HSE06@PBE gives the (11-20) surface of LaYO3 in P3m1 (3.8 Å film) an ionization potential of 5.61 eV. DFT (PBE) gives the (110) face of SnGeSe2 in #36 (12.5 Å film) an ionization potential of 4.64 eV. r2SCAN meta-GGA predicts that the (11-20) face of GaBN2 in #156 (4.3 Å film) has an ionization potential of 5.38 eV. rev-vdW-DF2 gives a sheet of Hf2ZrSe6 in C2/m (2 layers) an ionization potential of 5.70 eV. DFT (PBEsol) predicts that the (11-20) face of SrMg2N2 in #164 (3.6 Å film) has an ionization potential of 2.66 eV. r2SCAN meta-GGA predicts that the (11-20) surface of B2NP in R3m (5.8 Å film) has an ionization potential of 5.55 eV. DFT (PBEsol) predicts that the (11-20) surface of In2GaAs3 in P3m1 (4.2 Å film) has an ionization potential of 5.17 eV. As measured, Sb2Se3 (orthorhombic, Pbnm setting, Pnma) has an ionisation energy of 5.13 eV ((100) face, XPS valence band edge and secondary electron cut-off). r2SCAN+rVV10 gives a freestanding sheet of rhombohedral Sb2Se3 in #166 (1 layer) an ionization potential of 5.58 eV. DFT (PBEsol) predicts that the (010) face of SnGeO4 in #14 (9.9 Å film) has an ionization potential of 7.60 eV. optB88-vdW predicts that a freestanding sheet of Sb2S3 in #166 (2 layers) has an ionization potential of 5.85 eV. In the lab, TiO2 (P42/mnm) shows an ionisation energy of 7.36 eV (single crystal, (001) face, photoelectron spectroscopy). AM05 gives the (001) face of TiO2 in #62 (9.0 Å film) an ionization potential of 6.18 eV. DFT (PBEsol) predicts that the (11-20) face of La2IrAgSb2 in #160 (4.7 Å film) has an ionization potential of 3.40 eV. revPBE predicts that the (010) face of Al5InAs6 in #8 (12.2 Å film) has an ionization potential of 5.10 eV. r2SCAN+D3(BJ) predicts that the (001) face of rock-salt CdO (9.4 Å film) has an ionization potential of 5.01 eV. DFT (PBE) predicts that the (11-20) face of Sc3InN4 in #166 (6.4 Å film) has an ionization potential of 3.67 eV. HSE06@PBE gives the (010) face of Al5PAs4 in #8 (4.0 Å film) an ionization potential of 6.13 eV. PBE+D3(BJ) predicts that the (11-20) face of GaAlNAs in #156 (7.2 Å film) has an ionization potential of 5.03 eV. HSE06@PBE predicts that the (0001) face of α-quartz GeO2 in #152 (9.5 Å film) has an ionization potential of 9.61 eV. DFT (PBEsol) gives the (010) face of AlNbO4 in #60 (16.9 Å film) an ionization potential of 6.83 eV. DFT (PBE) predicts that the (11-20) surface of Cd2AsCl in P3m1 (4.5 Å film) has an ionization potential of 5.49 eV. HSE06 hybrid DFT gives the neutral S vacancy in a sheet of MoS2 (under -2.4% of biaxial strain in its plane, 36-atom cell) (remark: doubtful) an ionization potential of 6.41 eV. PBE+D3(BJ) predicts that the (11-20) surface of CdZnS2 in R3m (5.9 Å film) has an ionization potential of 5.92 eV. HSE06@PBE predicts that a freestanding sheet of HfZrSe4 in #13 (2 layers) has an ionization potential of 6.00 eV. DFT (PBEsol) predicts that the (110) face of CsKSe in #216 (5.7 Å film) has an ionization potential of 3.19 eV. revPBE predicts that the (001) surface of high-temperature clinoenstatite (MgSiO3) in C2/c (5.0 Å film) has an ionization potential of 5.56 eV. DFT (PBE) predicts that the (11-20) face of MnZnOS in #156 (7.3 Å film) has an ionization potential of 4.53 eV. DFT-LDA gives a freestanding sheet of HgPBr in #8 (3 layers) (remark: doubtful) an ionization potential of 3.71 eV. r2SCAN meta-GGA predicts that the (001) face of GeSi3 in #10 (20.1 Å film, hydrogen-capped) has an ionization potential of 4.48 eV. r2SCAN meta-GGA gives the (001) surface of beta-Ga2O3 in C2/m (22.6 Å film) an ionization potential of 7.06 eV. r2SCAN meta-GGA gives a sheet of SnGeSSe3 (remark: doubtful) an ionization potential of 6.08 eV. optB88-vdW gives a sheet of WMo2S6 in Cm (3 layers) (remark: doubtful) an ionization potential of 5.37 eV. DFT (PBEsol) gives the (010) face of GeSiO4 in #9 (13.3 Å film) an ionization potential of 7.50 eV.